Simulation summary

TiAlCl6 (R-3)
functional: PBEsol
DOS near E_F (about ±0.4 eV): 0.445 states/eV per atom
spin polarisation in the vicinity of the Fermi level: 94.23 %
maximum local spin moment: 0.811 Bohr magnetons

Hf3Zr4CN6 (P1), neutral N vacancy (V_N) (site 2 of 6), 28-atom cell
functional: r2SCAN
DOS near E_F (about ±0.4 eV): 0.288 states/eV per atom

Na3HgF6 (R3), neutral Na vacancy (V_Na) (site 1 of 3), 30-atom cell
functional: r2SCAN
average nearest-neighbor outward relaxation at the defect site: 0.168 angstrom
displacement d_max of the most displaced host atom: 0.271 angstrom

SrPdNiZn (11-20) surface (R3m), 8.5 Å film
functional: N12
DOS near E_F (about ±0.2 eV): 0.446 states/eV per atom

GeCu2O4 (Fddd), Mo substituting for Ge (Mo_Ge), 1 in 4
functional: r2SCAN
remark: doubtful
substitution energy E_sub: -0.67 eV

SrMg5In6 (Cmmm), (010) surface, 14.2 Å film
functional: PBEsol
theoretical energy band gap: 0.00 eV

AgCu3 (P4/mmm), neutral Ag vacancy (V_Ag), 32-atom cell
functional: optB86b-vdW
DOS near E_F (about ±0.4 eV): 0.296 states/eV per atom

zircon-type ScVO4
functional: rSCAN
mean atomic volume: 11.7 Å3/atom
experiment: volume = 11.79 Å³/atom (296 K, diffraction)